wurtzite ZnS [P63mc], started as wurtzite | PBEsol | D$_{calc}$ 4.220 g/cm^3 | mean NN distance 2.317 Å | length of lattice vector a 3.779 Å | c-axis lattice parameter 6.202 Å | minimum distance from Zn to any other atom 2.317 Å; vs lab value: density = 4.09 g/cm³ (wurtzite 2H, X-ray density), a = 3.82, c = 6.238 Å (wurtzite)
L12 PdFe3 [Pm-3m] | LDA | mean atomic volume 12 Å³ per atom; vs lab value: volume = 13.91 Å³/atom (diffraction)
rhombohedral GeBi$_2$Se$_2$Te$_2$ [R3m] | PW91 | mean atomic volume 30 Å³ per atom
hexagonal MgS (magnesium monosulfide) [P6$_3$mc], under biaxial strain of +2% in the (0001) plane | PBEsol | perpendicular strain ε$_⊥$ along the (0001) normal -1.769 %
monoclinic MnPS$_3$ (manganese thiophosphate) [C2/m] | rev-vdW-DF2 | shortest Mn–neighbor distance in the first coordination shell 2.569 Å | longest Mn bond length in the first coordination shell 2.576 Å
trigonal ScVBr$_6$ [P-31m], uniaxial strain ∥ [1-100]: +2% | rVV10 | mean ε$_{trans}$ -0.332 %
tetragonal Co$_6$PtMn [P4/mmm] | SevenNet-0 (machine-learned potential) | G$_{Hill}$ 53.91 GPa | VRH-averaged elastic modulus E 145.9 GPa | elastic tensor component C$_{11}$ 215.3 GPa | elastic tensor component C$_{12}$ 155.7 GPa | elastic tensor component C$_{13}$ 138.6 GPa | elastic tensor component C$_{33}$ 202.0 GPa
orthorhombic ScVNb$_2$O$_8$ [C222] | WC | magnetic moment per atom 0.2 μ_B/atom
B2 CoGa | PBE (remark: without LO-TO splitting) | top zone-centre optical mode 228 cm⁻¹
cubic BaTeO$_4$ (barium tellurate) [F-43m] | PBEsol (remark: doubtful) | directionally averaged hole effective mass (harmonic mean) 2.165 m_e
orthorhombic Hf$_2$Ti$_3$N$_5$ [Immm], ε$_{biax}$ = +1.6% in the (001) plane, all other strains zero | r2SCAN | mean NN distance 2.171 Å | shortest Hf–neighbor distance in the first coordination shell 2.187 Å | longest Hf bond length in the first coordination shell 2.262 Å
WMoO6, sheet, +2% biaxial strain in its plane | rVV10 (remark: doubtful) | E$_{vac}$ − E$_{VBM}$ 9.0 eV
CoNi3Si8 [C2/m], -0.75% biaxial strain in the (010) plane | PBE | mean atomic volume 13 Å³ per atom
trigonal CoPd$_3$Cu$_2$Sn$_6$ [P-3m1] | MACE-MPA-0 (machine-learned potential) | lowest ω$_{opt}$(Γ) (< 0 if imaginary) 43.45 cm⁻¹
monoclinic HfZrSi$_2$O$_8$ [Pm], with the lattice vectors of HfZrTi$_2$O$_8$ | PBE | directionally averaged hole effective mass (harmonic mean) 2.226 m_e
trigonal InGa$_3$Se$_2$S$_2$ [P3m1], uniaxial strain ∥ [1-100]: -1.5% | LDA | strain energy per atom 1.450 meV atom⁻¹ | uniaxial stress (tension positive) -1.347 GPa